Simulation summary

1. potassium magnesium rhodium chloride KMgRhCl$_6$ (P312), cell parameters taken from RbMgRhCl$_6$: GW (G0W0 from HSE06) computed energy band gap 5.04 eV
2. KRb₃Pd₂H₄ (Amm2), -1.6% uniaxial strain along [010]: HSE06 computed minimum direct energy gap 1.900 eV, strain-induced change in total energy 0.588 meV per atom, uniaxial tensile stress (negative in compression) -0.507 GPa
3. Li2YO6I (R-3), at 12 GPa: r2SCAN (remark: without LO-TO splitting) highest phonon wavenumber at q = 0 (without LO–TO splitting) 816 cm⁻¹
4. VWS₂Te₂ (No. 156), on the lattice of NbWS2Te2: rVV10 min. optical phonon freq. at Γ (imag. as negative) 17.45 cm⁻¹
5. Zn3Ag3Al2 (P-62m): PBEsol DOS within ~0.2 eV of E$_F$ 0.351 states/eV per atom
6. Ti5Pd (Cmmm): r2SCAN+SOC atomic volume 16.5 Å³ per atom
7. BNbO$_4$ (F-43m), -1% (001) biaxial strain: r2SCAN density 2.556 g/cc, average nearest-neighbor distance 1.517 Å, minimum first-shell distance around O 1.455 Å, largest O–ligand distance in the first coordination shell 1.455 Å, out-of-plane strain normal to (001) 1.401 %; vs lab value: unstrained BNbO4 (zircon type, I41/amd): density = 5.27 g/cm³ (X-ray density)
8. calcium gallium aluminum selenide CaGaAlSe$_4$ (Cmcm): TM electron band mass 0.46 m₀
9. wurtzite cadmium selenide, +1% (10-10) biaxial strain: PBEsol min. optical phonon freq. at Γ (imag. as negative) 32.55 cm⁻¹, average κ$_L$ at 300 K 7.620 W/m·K, lattice thermal conductivity κ$_⊥$ (normal to c) at 300 K 7.366 W/m·K, κ$_L$,c(300 K) 8.127 W/m·K, average lattice thermal conductivity of the isotopically pure crystal at 300 K 7.794 W/m·K; vs lab value: unstrained CdSe (P63mc): thermal conductivity = 0.063 W/(cm K), or 6.3 W/(m K) (300 K); unstrained CdSe (hexagonal, P63mc): thermal conductivity = 6.9 W/(m K) (single crystal, along c); unstrained CdSe (hexagonal, point group 6mm, P63mc): thermal conductivity = 6.2 W/(m K) (single crystal, in the basal plane, 293 K)
10. Zr2TiSnS6Se2 (Cm): rVV10 (remark: doubtful: the cell and its end members may not have kept one structure) enthalpy of mixing ΔH$_{mix}$ from the P3m1 end members ZrTiS$_3$Se and ZrSnS$_3$Se 18.45 meV per atom
11. TeSbI (P3m1): PET-MAD-S 1.6+D3(BJ) (machine-learned potential) formation enthalpy -0.40 eV atom⁻¹; vs lab value: TeSbI (C2/m): formation enthalpy = -55.9 kJ/mol (at 298 K, by electromotive force measurements)
12. intermetallic Ta$_2$CuAgAl$_2$ (C2/m): r2SCAN+D3(BJ) DOS within ~0.4 eV of E$_F$ 0.509 states/eV per atom, enthalpy of mixing ΔH$_{mix}$ from the Imma end members TaCuAl and TaAgAl 10.28 meV per atom
13. Au$_2$MgSiO$_4$ (C2/m): r2SCAN (remark: without LO-TO splitting) highest phonon wavenumber at q = 0 (without LO–TO splitting) 741 cm⁻¹
14. zirconium rhodium boride Zr$_2$Rh$_6$B (Fm-3m): PET-MAD-S 1.6 (machine-learned potential) bulk modulus B$_0$ 211 GPa
15. ordered BaSe$_{1.5}$S$_{0.5}$ (P1): optB88-vdW formation enthalpy -1.53 eV atom⁻¹
16. intermetallic BaLa$_2$Cd (P4mm): AM05 atomic volume 36.1 Å³ per atom